Within AM05, Pd2MnSb (No. 123) (spins alternating (100) planes) is found to have a magnetic moment per atom of 0.00 μB per atom. When Pd2MnSb (Fm-3m) is measured, the saturation moment per atom is 1.1 μB (powder).